compound & space group & system & method & remark & result & experiment \\
\hline
PtCo$_{4}$ (2 0 $\bar{1}$) & No. 11 & - & r2SCAN+rVV10 & - & work function Φ 4.93 eV & - \\
Ti$_{4}$ON & No. 65 & - & DFT (r2SCAN) & - & average volume per atom 12.2 A^3/atom & - \\
Cr$_{2}$Te$_{4}$O$_{11}$ & No. 14 & - & r2SCAN+U & - & average volume per atom 15.1 A^3/atom & volume 14.93 Å³/atom (diffraction) \\
Ga$_{6}$Ni$_{6}$Mg & No. 191 & - & DFT (r2SCAN) & - & average volume per atom 13.1 A^3/atom & - \\
La$_{2}$S$_{3}$O$_{12}$ & No. 167 & - & DFT (r2SCAN) & - & rigidity modulus 11 GPa; modulus of elasticity 30 GPa & - \\
Ga16Sn7TcO32 & Cm & (010) surface & DFT (r2SCAN) & - & surface energy per unit area 0.80 J/m² & - \\
Ga$_{5}$CoHf & No. 123 & - & r2SCAN+rVV10 & - & ΔE$_{f}$ -0.36 eV atom⁻¹ & - \\
Al72O71N24Se & Cm & - & DFT (r2SCAN) & - & net magnetic moment μ 0.00 Bohr magnetons per atom & - \\
Ga$_{2}$GeS & No. 122 & start: r²SCAN & G0W0 from r2SCAN & - & minimum over k of E$_{c}$(k) − E$_{v}$(k) in r2SCAN-based G0W0 1.80 eV; difference between the direct and fundamental band gaps (G0W0 from r2SCAN) 0.00 eV & - \\
Ba$_{2}$GeS$_{4}$ & No. 62 & - & hybrid DFT (HSE06) & - & computed electronic band gap 3.38 eV & - \\
Ir$_{2}$Ni$_{8}$Ge (1 0 0) & No. 12 & - & DFT (r2SCAN) & - & work function Φ 4.68 eV & - \\
Bi$_{8}$Ni$_{8}$TiPr$_{7}$ & No. 216 & - & hybrid DFT (HSE06) & - & density 9.33 g/cc & - \\
ThTl$_{2}$Te$_{3}$ & No. 12 & - & the study of doping limits (r2SCAN+rVV10, against HSE06's band edges) & - & n-type doping limit below the conduction band minimum 0.44 eV; p-type doping limit above the VBM -0.20 eV & - \\
InHgBa$_{3}$ & No. 63 & - & r2SCAN+rVV10 & - & ΔE$_{f}$ -0.49 eV atom⁻¹ & - \\
CuCd2AlS4 & I-42m & - & hybrid DFT (HSE06) & - & average volume per atom 21.9 A^3/atom & - \\
TaPrO$_{4}$ (1 0 0) & No. 141 & - & the study of adsorption in HSE06 (starting from r2SCAN's structures) & - & E$_{ads}$ of OH (HSE06) 2.16 eV & - \\
CaSrGe & No. 62 & - & hybrid DFT (HSE06) & - & computed minimum vertical gap between the valence and conduction bands 0.86 eV & - \\
LaI$_{2}$F & No. 194 & - & r2SCAN+rVV10 & - & net magnetic moment μ 0.00 Bohr magnetons per atom & - \\
CeMoN2 & Pnma & - & DFT (r2SCAN) & - & H adsorption energy (r2SCAN) -1.12 eV; OH adsorption energy (r2SCAN) -2.035 eV; difference in adsorption energy (H minus OH) at the r2SCAN level 0.91 eV & - \\
Heusler InZrAu$_{2}$ (2 1 1) & No. 225 & - & DFT (r2SCAN) & - & work function Φ 4.12 eV & - \\
CdBeSi2N4 & I-4 & (121) surface & DFT (r2SCAN) & may be polar & surface energy per unit area 2.21 J/m² & - \\
ThCr2Si2-type Co$_{2}$LaP$_{2}$ & - & - & DFT (r2SCAN) & - & average volume per atom 15.9 A^3/atom & - \\
CuCsSe$_{4}$ & No. 19 & - & r2SCAN+rVV10 & - & density 4.95 g/cc; decomposition energy ΔE$_{d}$ (compound minus competing phases) -1 meV atom⁻¹; crystal binding energy relative to isolated atoms 3.12 eV atom⁻¹ & - \\
MgIr3 & Imm2 & (010) surface & DFT (r2SCAN) & - & surface energy per unit area 2.28 J/m² & - \\